{"compound": "GaAl3As4", "space_group": "Amm2", "method": "PET-MAD-S 1.6 (machine-learned potential)", "lowest optical phonon at the zone centre (negative if imaginary) [cm⁻¹]": 66.39}
{"compound": "Sc2InN3", "space_group": "P-3m1, No. 164", "system": "+2.4% (0001) biaxial strain, out-of-plane dimension fixed", "method": "HSE03", "calculated band gap [eV]": 2.00}
{"compound": "ordered In0.5Ga0.5S0.5Se0.5", "system": "2D form", "method": "DFT (LDA)", "hole mass (harmonic mean over directions) [m_e]": 0.269}
{"compound": "NiO2 (nickel(IV) oxide)", "space_group": "Cmcm, No. 63", "system": "using the CuO2 cell parameters", "method": "PBE+D3(BJ)", "calculated band gap [eV]": 0.00}
{"compound": "HfO2", "space_group": "P42/nmc", "system": "-2.4% uniaxial strain along [001]", "method": "DFT-PBEsol", "volume [Å³ per atom]": 10.7, "measured": "unstrained HfO2 (P21/c): volume 11.53 Å³/atom (diffraction)"}
{"compound": "Pb3Sn2TiO9", "space_group": "Pm", "method": "DFT-PBEsol", "calculated band gap [eV]": 1.72}
{"compound": "TiYAl2O6", "space_group": "P-3m1, No. 164", "method": "SevenNet-0 (machine-learned potential)", "formation energy [eV per atom]": -3.04}
{"compound": "WSeTe", "system": "2D form, both in-plane lattice constants changed by -0.5%", "method": "r²SCAN+rVV10", "remark": "doubtful", "electron affinity [eV]": 3.90}